Calculated properties

With PBE, we obtain for IrIn6Ge2O8 (No. 225) an atomic volume of 15.8 Å³/atom.

With SCAN, we obtain for a sheet of antimony(III) sulfide (-0.5% biaxial strain in its plane) an electron affinity χ of 5.02 eV.

Calculations on Mg3ZnO4 (No. 221) with rigid-ion Morse (force field) yield a total energy with respect to the P3m1 structure of -127.1 meV per atom.

With PBEsol, we obtain for hafnium titanate (No. 109) (+2.25% biaxial strain in the (001) plane) a theoretical direct gap Eg,dir of 2.552 eV.

Calculations on NbSiC2 (No. 156) (-2.4% biaxial strain in the (0001) plane) with PBE yield an electronic DOS in a window of about ±0.2 eV centered on the Fermi energy of 0.285 states/eV per atom, a strain energy of 17.03 meV per atom and an average in-plane stress (σxx + σyy)/2 (tensile > 0) of -9.275 GPa.

Calculations on CoFe7B4 (No. 35) with vdW-DF-cx yield an electronic DOS in a window of about ±0.4 eV centered on the Fermi energy of 0.859 states/eV per atom, a spin polarization near the Fermi level of -9.42 % and a largest single-site spin moment (m_max) of 1.779 Bohr magnetons.

With LDA (VWN), we obtain for a sheet of ZrSSe a theoretical direct gap Eg,dir of 1.173 eV.

As measured, BP (F-43m) has a band gap of 2.0 eV (300 K). With GW (G₀W₀@PBE), we obtain for wurtzite boron monophosphide (No. 186) a theoretical energy gap of 1.71 eV.

With PBE+D3(BJ), we obtain for lanthanum lutetium oxide (No. 156) a heat of formation of -3.45 eV/atom.

Calculations on Cr2OTeCl2 (No. 25) (on the lattice of Cr2OTeBr2) with rev-vdW-DF2 yield an electronic DOS in a window of about ±0.2 eV centered on the Fermi energy of 0.605 states/eV per atom, a spin polarization near the Fermi level of 90.16 % and a largest single-site spin moment (m_max) of 3.577 Bohr magnetons.

Calculations on Mo4Co3Ni5Sn4 (No. 215) with r²SCAN (remark: doubtful: it includes the strain energy of another functional's geometry) yield a heat of formation of 0.19 eV/atom.

With PBE, we obtain for BaFe3Ni6P5 (No. 194) an atomic volume of 13.2 Å³/atom.